tetragonal CaTi2Ir2 [#139] was studied in optB88-vdW, where its average volume per atom equals 19.5 Å^3/atom.
Within r2SCAN, orthorhombic Y3GaSe2 [#71] (+2% (001) biaxial strain, out-of-plane dimension fixed) is found to have a theoretical electronic band gap of 0.00 eV.
Within LAK, tetragonal WAl2Cu [#123] (keeping the WPt2Cu lattice) (remark: doubtful) is found to have a Fermi velocity averaged over the Fermi surface of 5.480 10⁵ m/s.
Within r2SCAN, monoclinic In4Al2AsPSb4 [#5] (pressurized to 2 GPa) is found to have an average volume per atom of 29.2 Å^3/atom.
Within MACE-MPA-0 (machine-learned potential), monoclinic RbLiCd3O4 [#8] (+0.5% uniaxial deformation along [010]) is found to have an average volume per atom of 16.4 Å^3/atom.
trigonal CuAu2AgIn [#156] was studied in r2SCAN, where its density of states within about 0.2 eV of the Fermi energy equals 0.278 states/eV per atom.
Within r2SCAN, tetragonal CaFe2Si2N [#139] is found to have a density of 4.415 g/cc, an average distance from each atom to its closest neighbor of 2.062 Å, an a of 3.647 Å, a unit cell dimension c of 12.55 Å and a ⟨d⟩ from the Fe site to its 4 NNs of 2.305 Å.
orthorhombic Ca3ZnO4 [#65] (-2.4% uniaxial deformation along [001]) was studied in DD-RSH-CAM, where its theoretical min. direct gap equals 6.186 eV.
CaY2InO [P4/mmm] was studied in PBEsol, where its bulk elastic modulus equals 78 GPa.
In2Al3PAs4 [I-4m2] (+2.4% shear strain between [001] and [100]) was studied in LDA, where its strain energy equals 2.019 meV per atom and its shearing stress (τ) equals 1.133 GPa.
monoclinic HfVI6 [#12] ((0001) in-plane biaxial strain of +1.5%) was studied in r2SCAN+D3(BJ)-ATM, where its largest local spin magnetic moment μ_spin equals 2.637 Bohr magnetons.
Within PBEsol, orthorhombic ordered Hf0.5Ti0.5Te2 [#44] is found to have an E_form of -0.54 eV atom⁻¹.
hexagonal BaAuSn [#194] ((11-20) in-plane biaxial strain of +0.75%) was studied in PET-MAD-S 1.6 (machine-learned potential), where its strain energy equals 0.833 meV per atom and its mean in-plane stress σ_∥ (positive = tensile) equals 0.522 GPa.
monoclinic PdGa2S4 [#12] (keeping the FeGa2S4 lattice) was studied in HSE06, where its theoretical electronic band gap equals 0.00 eV.
Within PBEsol, cubic ScGa3 [#225] is found to have an average volume per atom of 17.9 Å^3/atom. Experiment gives ScGa3 (Pm-3m) a volume of 17.17 Å³/atom (diffraction).
monoclinic CaTlSbI4Br2 [#5] was studied in PET-MAD-S 1.6 (machine-learned potential), where its softest optical mode frequency at q = 0 (negative if unstable) equals 19.39 1/cm.